Computed values

[DFT-r2SCAN] tetragonal RbNaCdTe2 (space group I-4m2): E_form = -1.0 eV per atom
[DFT-r2SCAN] hexagonal Li11N4 (space group P-6m2): max. atomic moment = 0.35 μ_B, saturation magnetization = 0.07 T, spin polarization ratio at the Fermi energy (absolute value) = 100 %, ferromagnetic stabilization energy relative to the lowest competing magnetic order = 6 meV per magnetic atom
[r²SCAN+U, with Yb³⁺ and U = 5 eV] monoclinic YbTaO4 (space group C2/c), U: 5, valence: 3: energy gap Eg including the 4f states at the r2SCAN+U level = 3.05 eV
[DFT-r2SCAN] Ag5Gd2In3O10 (space group R-3m): net magnetization = 0.0 μ_B/atom
[r²SCAN+rVV10] pyrite-type NiSe2: calculated band gap Eg = 0.0 eV
[r²SCAN+rVV10] orthorhombic K2CuF4 (space group Cmce) (remark: the magnetic order is undecided): max. atomic moment = 0.76 μ_B, saturation magnetization = 0.11 T, ferromagnetic stabilization energy relative to the lowest competing magnetic order = 0.0 meV per magnetic atom
[rev-vdW-DF2] tetragonal RbIO4 (space group I4_1/a): E_form = -0.8 eV per atom
[r²SCAN+rVV10 with independent particles and HSE06's gap, at 589 nm] Cs3MgBr5 (space group I4/mcm), gap: HSE06, wavelength: 589, thickness: 500: real part of the refractive index at 589 nm (provided the direct gap exceeds the photon energy) = 1.72, Δn at 589 nm (for hν < direct Eg) = 0.003
[HSEsol] cubic Cs2RbTlBr6 (space group Fm-3m): volume = 41 A^3/atom
[DFT-r2SCAN] orthorhombic CoO2 (space group Pnma): volume = 9 A^3/atom; vs experiment: CoO2 (Cm): volume 10.12 Å³/atom (diffraction)
[r²SCAN+D3] orthorhombic Ti3N3Br2Cl (space group Pmm2): net magnetization = 0.0 μ_B/atom
[r²SCAN+rVV10] tetragonal Ba2Ca2Sb2O (space group I4/mmm): shear modulus G = 30 GPa, elastic modulus = 73 GPa
[DFT-HSE06] trigonal TlLaSe2 (space group P-3m1): net magnetization = 0.0 μ_B/atom
[rev-vdW-DF2] cubic GeSiF8 (space group P-43m): E_form = -2.8 eV per atom
[r²SCAN+rVV10] triclinic Cd2Mn5Fe2S10 (space group P1): max. atomic moment = 4.13 μ_B, saturation magnetization = 0.42 T, ferromagnetic stabilization energy relative to the lowest competing magnetic order = -299.3 meV per magnetic atom
[r²SCAN+rVV10] cubic MgSe (space group I-43m): net magnetization = 0.0 μ_B/atom
[r²SCAN+U+rVV10] cubic Cs2InCrCl6 (space group Fm-3m): max. atomic moment = 2.91 μ_B, saturation magnetization = 0.00 T, ferromagnetic stabilization energy relative to the lowest competing magnetic order = -28 meV per magnetic atom
[r²SCAN+U] orthorhombic Li2Ti3O6 (space group Cmc2_1) (remark: the magnetic order is undecided): net magnetization = 0.2 μ_B/atom
[DFT-r2SCAN] HfBe (space group Pm-3m): E_form = -0.1 eV per atom
[DFT-PBEsol] cubic V7Mn (space group Im-3m): mass per unit volume = 6.83 g/cm³, D(EF) = 1.45 per eV per atom
[DFT-r2SCAN] rhombohedral SrIrO3 (space group R-3c): volume = 12 A^3/atom
[DFT-r2SCAN] hexagonal CsC2N3 (space group P-62m): E_form = -0.2 eV per atom
[DFT-r2SCAN] monoclinic SrBr2 (space group C2/m): net magnetization = 0.0 μ_B/atom
[DFT-PBE] tetragonal LaAuAl2Ge (space group I4mm): net magnetization = 0.0 μ_B/atom